DFT results

We ran LDA on the anatase polymorph of TiO2 with 1 O-site vacancy and substitution of 1 Ti by Mg per 8 formula units (lowest arrangement found, stress-free, space group Cm, the ideal anatase cell's axes a ≤ b) (remark: not checked against measurements; the anatase cell is probably only metastable) and found that its lattice constant a is 3.694 Å, its lattice constant b is 3.830 Å, its lattice constant c is 9.762 Å, its volume per formula unit is 34.50 Å³ and its largest deviation of a cell angle from 90° is 2.4 degrees.
When orthorhombic ZrIr intermetallic (No. 63) is calculated with GGA-PBEsol, the lattice constant a is 3.3939 Å, the lattice constant b is 19.533 Å and the lattice constant c is 4.3212 Å.
When theta-Al2Cu is calculated with r²SCAN, the lattice constant a is 6.0014 Å and the lattice constant c is 4.7997 Å. In experiments on Al2Cu (I4/mcm), a = 6.063, c = 4.872 Å (Al2Cu type (tI12)).
We ran r²SCAN on polar orthorhombic (Pca21) HfO2 with Co on 3.12% of the cation sites and compensating vacancies on 1.56% of the O sites (stress-free, one quasi-random Hf31CoO63 cell) (remark: not checked against measurements) and found that its lattice constant a is 5.239 Å, its lattice constant b is 5.027 Å and its lattice constant c is 5.069 Å.
When wurtzite AlN co-doped with Mg (16.7% of cation sites) and Ta (8.33% of cation sites) ((0001) film at -1% biaxial strain, one quasi-random Al36Mg8Ta4N48 cell) is calculated with GGA-PBEsol (remark: not checked against measurements), the lattice constant a is 3.157 Å and the lattice constant c is 5.071 Å.
When B2 PdCu (Pm-3m) is calculated with GGA-PBEsol, the lattice constant a is 2.9617 Å. Experimentally, it has a = 2.99 Å (CsCl type).
When B19 CdAu (No. 51) (axes b < a < c) is calculated with RPBE, the lattice constant a is 4.884 Å, the lattice constant b is 3.301 Å and the lattice constant c is 5.007 Å. Measurements on it find a = 4.764, b = 3.154, c = 4.864 Å (diffraction, on the paper's own axes).
We ran LDA on indium-doped AlN, rocksalt phase, doping level 4.17% of cation sites (stress-free, one quasi-random Al46In2N48 cell) (remark: not checked against measurements) and found that its lattice constant a is 4.044 Å.